Simulation summary

Crystal & Symmetry & Functional & Mean atomic volume [Å³ per atom] & experimental value \\
\hline
CaMgSi$_2$O$_6$ diopside & - & r²SCAN+D4 & 11 & volume 10.97 Å³/atom (diffraction) \\
cubic Laves phase CePt$_2$ & - & PET-OMat (a learned potential that was trained on PBE), at its own relaxed structure and not DFT's & 19 & - \\
Cs$_2$Ag$_2$TiS$_4$ & #132 & revTPSS & 28 & volume 27.35 Å³/atom (153 K, diffraction) \\
zinc blende CdSe & #216 & PBEsol & 28 & CdSe (P63mc): volume 28.05 Å³/atom (diffraction) \\
Sb$_5$O$_7$I & #14 & PBE & 21 & volume 19.20 Å³/atom (diffraction) \\
bcc Na & - & r²SCAN0 & 38 & volume 37.71 Å³/atom (5 K, diffraction) \\
gamma-Si3N4 & Fd-3m & r²SCAN+D3 & 8 & Si3N4 (P63/m): volume 10.40 Å³/atom (295 K, diffraction) \\
Co$_2$SiO$_4$ & #62 & HSE06 & 11 & volume 10.51 Å³/atom (55 K, diffraction) \\
BeAl$_6$O$_{10}$ & #14 & PBE+D3 & 9 & - \\
tetragonal scheelite BiVO$_4$ & #88 & vdW-DF-cx & 13 & BiVO4 (Pbcn): volume 13.51 Å³/atom (diffraction) \\
TmAu$_2$ & #139 & vdW-DF3-opt2 & 20 & volume 19.69 Å³/atom (diffraction) \\
Mn7SiO12 & I41/acd & BLYP & 11 & volume 10.33 Å³/atom (diffraction) \\
Heusler Ru$_2$MnSi & #225 & optB88-vdW & 13 & - \\
spinel CdCr$_2$Se$_4$ & - & r²SCAN+rVV10 & 22 & volume 22.12 Å³/atom (diffraction) \\
CsInCl$_3$ & #87 & HSE06+D3 & 31 & - \\
Co$_3$S$_4$ & #227 & PET-OMat (a learned potential that was trained on PBE), at its own relaxed structure and not DFT's & 14 & volume 14.91 Å³/atom (diffraction) \\
h-TbInO$_3$ & - & HSE06+D3 & 14 & volume 14.14 Å³/atom (273 K, diffraction) \\
karelianite (V$_2$O$_3$) & - & r²SCAN+D3 & 10 & volume 9.88 Å³/atom (diffraction) \\
ThO2 & Fm-3m & BLYP & 15 & volume 14.63 Å³/atom (diffraction) \\
BiO(IO$_3$) & #29 & HSE06 & 15 & volume 14.96 Å³/atom (296 K, diffraction) \\
delafossite PdCrO$_2$ & - & r²SCAN+U & 11 & - \\
SnF$_4$ & #139 & optB88-vdW & 13 & volume 13.01 Å³/atom (diffraction) \\
scheelite SrWO4 & I41/a & PBE+U & 15 & - \\
BaSm2CuO5 & Pnma & RPBE & 15 & volume 14.42 Å³/atom (diffraction) \\